First-principles data

Calculations on kesterite-type copper zinc tin sulphide (biaxial ε_∥ = +3.6%, (001) plane) with LDA yield a calculated electronic band gap of 0.00 eV.
With PBEsol, we obtain for Mn (space group R-3m) (+1% biaxial strain in the (0001) plane) a density of states N(E) averaged over approximately E_F ± 0.2 eV of 1.420 states/eV per atom, an average band velocity magnitude at E_F of 2.863 10⁵ m/s, an energy relative to the unstrained structure of 3.858 meV per atom and a mean in-plane stress σ_∥ (positive = tensile) of 5.867 GPa.
Calculations on PbSeSn4Te4 (space group I4/mmm, tetragonal) with LDA (remark: doubtful: it includes the strain energy of another functional's geometry) yield a formation energy of -0.30 eV/atom.
With r2SCAN, we obtain for Ag2CdThTe4 (space group P2/m) a hole effective mass m_h* harmonically averaged over directions of 0.370 m₀.
With PBEsol, we obtain for InNZn2 (space group R-3m, rhombohedral) a formation energy of 0.17 eV/atom.
With r2SCAN, we obtain for ordered GaMo0.5W0.5O4F (space group P-4m2, tetragonal) (uniaxial strain ε = -0.8% along [100]) a lowest Γ-point phonon frequency excluding acoustic modes (imaginary reported as negative) of -86.03 cm-1.
Calculations on CoW (space group Pmma, orthorhombic) with LDA+SOC yield a lowest Γ-point phonon frequency excluding acoustic modes (imaginary reported as negative) of 73.83 cm-1.
Calculations on BrCoF (space group P21/m, monoclinic) with HSE06 yield a calculated electronic band gap of 3.49 eV.
Calculations on InSSeTi (space group R3m, rhombohedral) (lattice fixed to that of ZrInSeS) with PBEsol yield a density of states N(E) averaged over approximately E_F ± 0.2 eV of 0.715 states/eV per atom, an average band velocity magnitude at E_F of 2.932 10⁵ m/s, a direction-averaged Drude plasma frequency of 3.086 eV, an unscreened plasma energy in the basal plane of 3.573 eV, an intraband plasma energy for polarisation parallel to the c axis of 1.745 eV and a ρ × λ (directional average) of 18.72 10⁻¹⁶ Ω m².
Calculations on ordered Sn2Se0.5S2.5 (space group Pm, monoclinic) with LDA yield a volume per atom of 22.1 Å3/atom.
Calculations on CoIr3Pt8 (space group C2/m) with AM05 (remark: doubtful: it includes the strain energy of another functional's geometry) yield a formation energy of 0.04 eV/atom.
Calculations on HgIIn (space group F-43m, cubic) with r2SCAN yield a volume per atom of 40.7 Å3/atom.
Experimentally, Si (Fd-3m) has a volume of 20.02 Å³/atom (298 K, diffraction). Calculations on Si (space group Pbam) with PET-OMAD-S (machine-learned potential) yield a volume per atom of 20.8 Å3/atom.
With HSE06, we obtain for MnMoTa8 (space group P-1, triclinic) a density of states N(E) averaged over approximately E_F ± 0.4 eV of 0.682 states/eV per atom, an isotropic shear modulus μ (Hill approximation) of 81.98 GPa, a Young's modulus (Voigt–Reuss–Hill average) of 218.2 GPa, a frequency of the highest optical mode at Γ in the computed cell of 270.4 cm-1, a Poisson's ratio from the Hill-averaged bulk and shear moduli of 0.331 and a longitudinal acoustic velocity (polycrystalline average) of 4.576 km s⁻¹.
Measurements on GeF4 (I-43m) at ambient pressure find a volume of 16.50 Å³/atom (diffraction). With MACE-MPA-0+D3(BJ) (machine-learned potential), we obtain for tetrafluorogermane (space group I-43m, cubic) (at p = 3 GPa) a volume per atom of 14.8 Å3/atom.
Calculations on As4B8P3Sb (space group Pm, monoclinic) with HSE06 yield a calculated E_g (direct) of 1.553 eV.
With r2SCAN, we obtain for Ca2LaTaO6 (space group P21/c) a lowest Γ-point phonon frequency excluding acoustic modes (imaginary reported as negative) of -26.00 cm-1, a direction-averaged optical dielectric constant of 4.150 and a static refractive index n(0) averaged over directions of 2.037.
Calculations on Cs4BeAs2 (space group R-3m) with r2SCAN yield a CBM effective mass of 0.33 m₀.
With PET-MAD-S 1.6+D3(BJ) (machine-learned potential), we obtain for RbRhSe2 (space group R3m, rhombohedral) a B_0 of 60 GPa.
With PET-OMAD-S (machine-learned potential), we obtain for Cu2Ga3 (space group P-3m1, trigonal) a B_0 of 84 GPa.
With r2SCAN, we obtain for PbTiF6 (space group Fm-3m) (+3% uniaxial strain along [001], other dimensions held) (remark: without LO-TO splitting) a highest Γ-point phonon frequency of 619 cm-1.
Experimentally, CdSe (P63mc) has a volume of 28.05 Å³/atom (diffraction). With PBEsol, we obtain for cadmoselite (cadmium(II) selenide) a volume per atom of 28.1 Å3/atom.
Measurements on MgZn2 (P63/mmc) find a volume of 16.23 Å³/atom (diffraction). With r2SCAN+SOC, we obtain for C15 MgZn2 (space group Fd-3m) a volume per atom of 16.0 Å3/atom.
Calculations on AgCCsSi (space group Ama2, orthorhombic) with PBEsol yield a volume per atom of 35.4 Å3/atom.